Simulation summary

## trigonal Mn3HgSeSTe2 (P3m1)
DFT (PBEsol) results
largest spin moment on one atom: 4.317 μB

## rhombohedral GdLaNi7 (R-3m)
PBE+U results
largest spin moment on one atom: 6.950 μB

## hexagonal Mn2SeTe (P-6m2), (11-20)-plane biaxial strain: +1%, cell clamped out of plane
DFT (PBE) results
largest spin moment on one atom: 3.922 μB
energy relative to the unstrained cell: 1.012 meV/atom
mean in-plane stress, positive in tension: 1.232 GPa

## tetragonal YTlNi2F8 (I422)
PBE+U results
largest spin moment on one atom: 1.840 μB

## NbTi3O8 (C222), +1% biaxial strain in the (001) plane, other dimensions held
DFT (PBE) results
largest spin moment on one atom: 0.128 μB
energy relative to the unstrained cell: 2.507 meV/atom
mean in-plane stress, positive in tension: 3.499 GPa

## NaNiV2O7 (P2/c)
DFT (r2SCAN) results
largest spin moment on one atom: 0.940 μB

## orthorhombic Gd3Ni3Zn (Cmcm)
PBE+U results
largest spin moment on one atom: 6.980 μB

## orthorhombic BiCoO3 (Pnma)
DFT (r2SCAN) results
largest spin moment on one atom: 2.880 μB
measured: BiCoO3 (tetragonal, P4mm): ordered moment 2.93 μB (for Co, 300 K)

## monoclinic NiVSbO6 (Cc)
DFT (PBEsol) results
remark: not the ground state
largest spin moment on one atom: 1.441 μB

## CuCrO2 (C2/m), at 10 GPa
mBJ results
largest spin moment on one atom: 2.680 μB
measured: CuCrO2 (R-3m) at ambient pressure: ordered moment 2.8 μB (single crystal, for Cr, 5 K, neutron diffraction)

## monoclinic MnCr2S4 (C2/m), -1.2% strain applied along the [010] axis
DFT (PBEsol) results
largest spin moment on one atom: 3.431 μB
energy relative to the unstrained cell: 1.019 meV/atom
uniaxial stress, positive in tension: -0.954 GPa
measured: unstrained MnCr2S4 (Fd-3m): ordered moment 4.7 μB (powder, for Mn, 4.2 K, neutron diffraction)

## cubic Y2Mn2S7 (Fd-3m), in the ferromagnetic phase
DFT (PBEsol) results
largest spin moment on one atom: 2.849 μB

## orthorhombic Ba2CaCr2O7 (Cmcm)
DFT (r2SCAN) results
largest spin moment on one atom: 2.070 μB

## MnS (P63/mmc), -3.6% uniaxial strain along [0001], other dimensions held
DFT (PBE) results
largest spin moment on one atom: 3.829 μB
energy relative to the unstrained cell: 10.38 meV/atom
uniaxial stress, positive in tension: -5.531 GPa
measured: unstrained MnS (Fm-3m): ordered moment 4.54 μB (powder, for Mn, 4.2 K, neutron diffraction)

## Ba2FeSnO6 (P4/mmm)
DFT (LDA) results
largest spin moment on one atom: 2.967 μB

## tetragonal Ba5ScMn2O10 (I4/mmm)
PBE+U results
largest spin moment on one atom: 3.630 μB

## rutile CoF2
PBEsol+U results
largest spin moment on one atom: 2.817 μB
measured: ordered moment 2.57 μB (for Co, at a low temperature)

## trigonal NbW3CrN5 (P3m1), biaxial ε∥ = -1.5%, (0001) plane
DFT (LDA) results
remark: doubtful
largest spin moment on one atom: 0.000 μB

## orthorhombic NiCuB (Fdd2)
DFT (PBE) results
largest spin moment on one atom: 0.000 μB

## rhombohedral La2FeAlO6 (R-3), (0001)-plane biaxial strain: +1%, cell clamped out of plane
DFT (PBEsol) results
largest spin moment on one atom: 0.884 μB

## trigonal ScAu2CrO4 (P-3m1)
WC results
largest spin moment on one atom: 2.746 μB

## monoclinic GdZrF7 (P2_1)
PBE+U results
largest spin moment on one atom: 6.830 μB

## trigonal LaY2TiO6 (P3m1)
HSEsol results
largest spin moment on one atom: 0.689 μB

## hexagonal Tl2VCS (P-6m2), in the ferromagnetic phase
SCAN results
remark: doubtful
largest spin moment on one atom: 1.403 μB